La2CuCoO6 [R-3]
functional: r2SCAN+rVV10
calculated energy gap: 0.25 eV

β-NaFeO2-type zinc germanium dinitride
functional: HSE06 hybrid DFT
calculated energy gap: 3.28 eV
experiment: band gap 3.2 eV (powder, diffuse reflectance at room temperature)

ThSn2S4 [I-42d]
functional: r2SCAN+rVV10
calculated energy gap: 1.35 eV

Cs$_{5}$InS$_{4}$ [I$\bar{4}$, no. 82]
functional: r2SCAN+rVV10
calculated energy gap: 2.05 eV

CsBiF$_{4}$ [R$\bar{3}$m, no. 166]
functional: HSE06 hybrid DFT
calculated energy gap: 6.08 eV

LuSF [P6$_{3}$/mmc, no. 194]
functional: G0W0 with spin-orbit coupling
calculated energy gap: 4.27 eV

Er$_{2}$Ni$_{2}$In [P4/mbm, no. 127]
functional: r2SCAN meta-GGA
remark: 4f levels left out
calculated energy gap: 0.00 eV

CaMg2N2 [P-3m1]
functional: an optimally tuned hybrid
calculated energy gap: 3.65 eV
experiment: band gap 3.2 eV (trigonal P-3m1, powder, 300 K, diffuse reflectance)

europium orthoniobate (EuNbO$_{4}$) [I4$_{1}$/a, no. 88]
functional: r2SCAN meta-GGA
calculated energy gap: 0.70 eV
experiment: EuNbO4 (monoclinic fergusonite, C2/c): band gap 4.73 eV (powder, UV-vis diffuse reflectance)

La$_{3}$CuSiS$_{7}$ [P6$_{3}$, no. 173]
functional: DD-r2SCANH with spin-orbit coupling
calculated energy gap: 2.96 eV

Sr$_{3}$Mn$_{2}$ZnP$_{4}$ [P3m1, no. 156]
functional: HSE06 hybrid DFT
calculated energy gap: 0.00 eV

Rb$_{2}$VNCl$_{5}$ [I4/mmm, no. 139]
functional: r2SCAN+rVV10
calculated energy gap: 0.85 eV

K$_{2}$BaO$_{2}$ [P$\bar{3}$m1, no. 164]
functional: r2SCAN meta-GGA
calculated energy gap: 2.75 eV

Cs3BiF6 [Fm-3m]
functional: G0W0 with spin-orbit coupling
calculated energy gap: 6.79 eV

manganous sulfate (MnSO$_{4}$) [Cmcm, no. 63]
functional: HSE06 hybrid DFT
calculated energy gap: 5.96 eV

LiLu$_{5}$Ti$_{2}$O$_{12}$ [P2$_{1}$/c, no. 14]
functional: r2SCANh
calculated energy gap: 4.81 eV